## GaAl3O6 in R3, No. 146, Ge dopant on an Al site (Ge(Al)) (site 2 of 3), 1 in 12
r2SCAN+rVV10 results
total spin magnetic moment of the cell: 1 μ_B
largest atomic spin magnetic moment: 0.369 μ_B

## zincblende AlAs (1 1 0) surface in F-43m, No. 216, 8.1 Å film
r2SCAN results
computed E_gap: 1.49 eV
experiment: bulk AlAs (F-43m): band gap 2.15 eV (300 K)

## Pb3Sn, slab model of the (0001) surface, about 11 Å thick, with Ge for the outermost Pb
PBEsol results
E_vac − E_F: 4.46 eV

## TaCrN2 in P-6
PBEsol results
magnetic moment: 0.28 Bohr magnetons per atom

## CrTiZrN3 (0 1 0) surface in Imm2, No. 44, 6.6 Å film
MACE-MPA-0 (machine-learned potential) results
E_surf: 1.32 J/m^2

## MoSi2C3 in P3m1, No. 156, neutral Mo-site vacancy (V(Mo)) (site 1 of 2), 48-atom cell, from the pure elements
revPBE results
remark: doubtful: it includes the strain energy of another functional's geometry
formation energy E_f: 3.30 eV

## Sr2SnPbO6 in Fm-3m
PBEsol results
volume per atom: 14.2 Å3/atom

## IrO2 in P42/mnm
WC results
electronic density of states near the Fermi level (within about 0.2 eV): 0.480 states/eV per atom

## AlB2-type YSi2
PET-MAD-S 1.6 (machine-learned potential) results
volume per atom: 19.2 Å3/atom
experiment: volume 17.53 Å³/atom (diffraction)

## IrCoSi2 in P21
MACE-MPA-0 (machine-learned potential) results
bulk modulus: 268 GPa

## Cd2TiSnO6 in R3, No. 146
LDA results
electron effective mass m*: 0.34 m₀

## Na2MgSn (10-10) surface in P6_3/mmc, No. 194, 4.3 Å film
PBEsol results
average nearest-neighbor distance: 2.854 angstrom
height difference between the highest and lowest nuclei in the film: 3.030 angstrom
shortest interatomic distance: 2.651 angstrom

## BaSrHf2O6 in Imm2, No. 44, F dopant on an O site (F(O)) (site 2 of 3), 16.7% F
HSE06 results
remark: doubtful
total spin magnetic moment of the cell: 0.259 μ_B
largest atomic spin magnetic moment: 0.080 μ_B

## GeSi2N4 in Pm, No. 6
GFN1-xTB (tight binding) results
volume per atom: 11.8 Å3/atom

## Si5GeN8 in Pm, neutral Si vacancy (site 3 of 5), 28-atom cell
r2SCAN results
total spin magnetic moment of the cell: 3.999 μ_B

## La2Sb in I4/mmm, Ge substituting for Sb, under +1.6% of biaxial strain in the (001) plane, 10% Ge
r2SCAN+D3(BJ) results
electronic density of states near the Fermi level (within about 0.4 eV): 1.081 states/eV per atom